With GGA-PBEsol, we obtain for InCu₇O₄ (C2/m, monoclinic) (+2.25% biaxial strain in the (001) plane) a lattice constant a of 6.424 Å, a lattice constant b of 6.045 Å, a lattice constant c of 8.782 Å, a density of 6.176 g/cm³, a mean distance to the nearest neighbour of 1.879 Å and a shortest distance from Cu to its first shell of neighbours of 1.814 Å.
Calculations on HfZr3O8 (Pmm2) with GGA-PBEsol yield a lattice constant a of 3.579 Å, a lattice constant b of 7.155 Å, a lattice constant c of 5.165 Å, a density of 7.285 g/cm³, a mean distance to the nearest neighbour of 2.070 Å and a shortest distance from O to its first shell of neighbours of 2.062 Å.
Calculations on Ca₃PbF₈ (P4/mmm, tetragonal) with GGA-PBE yield a lattice constant a of 3.967 Å, a lattice constant c of 11.39 Å, a density of 4.444 g/cm³, a mean distance to the nearest neighbour of 2.419 Å, a shortest distance from F to its first shell of neighbours of 2.406 Å and a longest distance from F to its first shell of neighbours of 2.805 Å.
Calculations on TaAsBr (R3m) (at 1 GPa) with rev-vdW-DF2 yield a lattice constant a of 3.182 Å, a lattice constant c of 42.81 Å, a density of 8.912 g/cm³ and a mean distance to the nearest neighbour of 2.687 Å.
With GGA-PBEsol, we obtain for ZrGe₃Si₂N₈ (C2, monoclinic) a lattice constant a of 9.665 Å, a lattice constant b of 6.687 Å, a lattice constant c of 6.606 Å, a density of 5.050 g/cm³, a mean distance to the nearest neighbour of 1.782 Å and a β of the conventional cell of 132.7 °.
With GGA-PBEsol, we obtain for BaTe₂ (I4/mcm, tetragonal) (-1% biaxial strain in the (001) plane) a lattice constant a of 6.996 Å, a lattice constant c of 9.026 Å, a density of 5.902 g/cm³, a mean distance to the nearest neighbour of 3.042 Å, a shortest distance from Te to its first shell of neighbours of 2.806 Å and a longest distance from Te to its first shell of neighbours of 2.806 Å. As measured, unstrained BaTe2 (I4/mcm) has a = 7.181, c = 8.898 Å (single crystal, single-crystal X-ray diffraction).
Calculations on ordered ZnS₀.₅Se₀.₅ (P6₃mc, hexagonal) (+3% biaxial strain in the (0001) plane) with GGA-PBE yield a lattice constant a of 4.068 Å, a lattice constant c of 12.73 Å, a density of 4.401 g/cm³, a mean distance to the nearest neighbour of 2.414 Å, a shortest distance from S to its first shell of neighbours of 2.359 Å and a longest distance from S to its first shell of neighbours of 2.447 Å.
With r2SCAN+rVV10, we obtain for GeGa2Sb2Te7 (P3m1) a lattice constant a of 4.150 Å, a lattice constant c of 23.58 Å, a density of 6.370 g/cm³ and a mean distance to the nearest neighbour of 2.890 Å.
With GGA-PBE, we obtain for ZrCoCuAs (I41/amd) a lattice constant a of 3.769 Å and a lattice constant c of 33.68 Å.
With GGA-PBEsol, we obtain for scheelite-type NaReO₄ (+1.2% biaxial strain in the (001) plane) a lattice constant a of 5.448 Å, a lattice constant c of 11.43 Å, a density of 5.349 g/cm³, a mean distance to the nearest neighbour of 1.874 Å, a shortest distance from O to its first shell of neighbours of 1.752 Å and a longest distance from O to its first shell of neighbours of 1.752 Å. As measured, unstrained NaReO4 (I41/a) has a density of 5.39 g/cm³ (298 K). As measured, unstrained NaReO4 (scheelite, I41/a) has a = 5.362, c = 11.718 Å.
Calculations on PbHgSSe (R3m, rhombohedral) (at 4 GPa) with GGA-PBEsol yield a lattice constant a of 4.049 Å, a lattice constant c of 19.34 Å, a density of 9.410 g/cm³, a mean distance to the nearest neighbour of 2.786 Å, a shortest distance from Se to its first shell of neighbours of 2.812 Å and a longest distance from Se to its first shell of neighbours of 2.952 Å.
With r²SCAN, we obtain for HfVO₄ (Pc, monoclinic) a lattice constant a of 4.865 Å, a lattice constant b of 4.911 Å, a lattice constant c of 5.314 Å, a density of 7.718 g/cm³, a mean distance to the nearest neighbour of 1.895 Å and a β of the conventional cell of 96.02 °.
Calculations on ordered Hf₀.₅Zr₀.₅Ge₂SiO₈ (C2/m, monoclinic) (-2.25% biaxial strain in the (001) plane) with GGA-PBEsol yield a lattice constant a of 8.695 Å, a lattice constant b of 5.718 Å, a lattice constant c of 10.19 Å, a density of 6.303 g/cm³, a mean distance to the nearest neighbour of 1.862 Å and a shortest distance from Ge to its first shell of neighbours of 1.869 Å.
With GGA-PBE, we obtain for Ti₃NbFe₂B (Fd3̄m, cubic) a lattice constant a of 11.60 Å.
With GGA-PBEsol, we obtain for CoPt₂Ni (Cmmm, orthorhombic) (remark: not the ground state) a lattice constant a of 5.357 Å, a lattice constant b of 7.167 Å, a lattice constant c of 2.684 Å, a density of 16.37 g/cm³, a mean distance to the nearest neighbour of 2.609 Å and a shortest distance from Pt to its first shell of neighbours of 2.609 Å.
Calculations on Pb₅Ge₁₁ (P3m1, trigonal) (+2% biaxial strain in the (0001) plane) with r²SCAN yield a lattice constant a of 4.369 Å, a lattice constant c of 28.23 Å, a density of 6.530 g/cm³, a mean distance to the nearest neighbour of 2.608 Å, a shortest distance from Pb to its first shell of neighbours of 2.705 Å and a longest distance from Pb to its first shell of neighbours of 2.756 Å.
Calculations on ordered Hf₀.₂₅Ti₀.₇₅Si₂ (C222, orthorhombic) (+2% biaxial strain in the (001) plane) with DFT-LDA yield a lattice constant a of 8.400 Å, a lattice constant b of 8.714 Å, a lattice constant c of 4.760 Å, a density of 5.211 g/cm³, a mean distance to the nearest neighbour of 2.553 Å and a shortest distance from Si to its first shell of neighbours of 2.523 Å.
Calculations on Ti3W2Al11 (P4mm) with GGA-PBEsol yield a lattice constant a of 3.842 Å, a lattice constant c of 16.47 Å, a density of 5.520 g/cm³, a mean distance to the nearest neighbour of 2.717 Å, a shortest distance from Al to its first shell of neighbours of 2.717 Å and a longest distance from Al to its first shell of neighbours of 2.871 Å.
Calculations on CuPt-ordered In₀.₅Ga₀.₅Sb (R3m, rhombohedral) (-1% biaxial strain in the (0001) plane) with GGA-PBEsol yield a lattice constant a of 4.423 Å, a lattice constant c of 22.06 Å, a density of 5.705 g/cm³, a mean distance to the nearest neighbour of 2.685 Å, a shortest distance from Sb to its first shell of neighbours of 2.645 Å and a longest distance from Sb to its first shell of neighbours of 2.815 Å.
Calculations on CdZn₅O₆ (P3m1, trigonal) (at 8 GPa) with GGA-PBE yield a lattice constant a of 3.260 Å, a lattice constant c of 16.11 Å, a density of 5.995 g/cm³ and a mean distance to the nearest neighbour of 1.977 Å.
Calculations on ordered In₀.₂Ga₀.₈P₀.₆As₀.₄ (R3m, rhombohedral) with GGA-PBE yield a lattice constant a of 4.018 Å, a lattice constant c of 49.49 Å, a density of 4.582 g/cm³, a mean distance to the nearest neighbour of 2.438 Å, a shortest distance from P to its first shell of neighbours of 2.386 Å and a longest distance from P to its first shell of neighbours of 2.569 Å.
Calculations on α-HgS with PBE+D3(BJ) (remark: doubtful) yield a lattice constant a of 4.165 Å. In the lab, it shows a = 4.15, c = 9.51 Å (cinnabar).
Calculations on Ti₃PtSi₄ (Pm, monoclinic) with GGA-PBEsol yield a lattice constant a of 4.923 Å, a lattice constant b of 3.716 Å, a lattice constant c of 6.332 Å, a density of 6.468 g/cm³, a mean distance to the nearest neighbour of 2.463 Å and a β of the conventional cell of 91.64 °.
With DFT-LDA, we obtain for ordered Sn₀.₅Ge₀.₅Te (Cm, monoclinic) (-1.5% biaxial strain in the (100) plane) a lattice constant a of 7.518 Å, a lattice constant b of 4.212 Å, a lattice constant c of 7.372 Å, a density of 6.712 g/cm³, a mean distance to the nearest neighbour of 2.893 Å and a longest distance from Te to its first shell of neighbours of 3.179 Å.